Computed values

[r²SCAN] ZrCu5 (F-43m), (211) surface: surface formation energy = 1.86 J m⁻²
[r²SCAN] MnGa2Se4 (I-4), (103) surface: surface formation energy = 0.54 J m⁻²
[r²SCAN] Cu8Ni4Y (#139): enthalpy of formation = -0.09 eV atom⁻¹
[r²SCAN] NaO21Ra3Ta3Ti5 (#36): modulus of rigidity = 82 GPa, modulus of elasticity = 209 GPa
[r²SCAN+U] manganese(II) orthogermanate (#227): Λ50 (r2SCAN+U phonon BTE, 300 K) = 58.3 nm, four-phonon scattering fraction for heat-carrying modes at 300 K from the Boltzmann transport equation with r2SCAN+U = 6.0 %
[r²SCAN+rVV10] SrAl2Sb2O7 (R32), (11-20) surface: surface formation energy = 0.94 J m⁻²
[rev-vdW-DF2] ClHNPr (#62): volume = 15.8 Å3/atom
[rev-vdW-DF2] BaN (#12): magnetic moment = 0.00 Bohr magnetons per atom
[r²SCAN] CaPd3Si2 (#12): magnetic moment = 0.00 Bohr magnetons per atom
[HSE] AsCa2NZn (#69): volume = 18.4 Å3/atom
[HSE] rhombohedral aluminium carbide: calculated band gap = 2.16 eV [observed: band gap = 3.0 eV (approximate value)]
[G0W0@r²SCAN] Al2CTe (#122): calculated direct–fundamental quasiparticle gap difference (G₀W₀, electron–hole interaction neglected) = 0.00 eV
[r²SCAN] I6KV2 (#162): volume = 39.6 Å3/atom
[perturbation theory (r²SCAN)] As2Rb2Si (#72): AMSET input high-frequency relative permittivity = 5.4
[r²SCAN+U] spinel ZnFe2O4 (Fd-3m): volume = 10.8 Å3/atom [observed: volume = 10.74 Å³/atom (diffraction)]
[r²SCAN] BiO5SrV(1 0 -2) slab (#2): surface formation energy = 0.46 J m⁻²